r²SCAN+rVV10 predicts that CuRb2S4V in Fddd has a cell volume per atom of 25.8 Å3/atom. Experimentally, it has a volume of 26.55 Å³/atom (293 K, diffraction).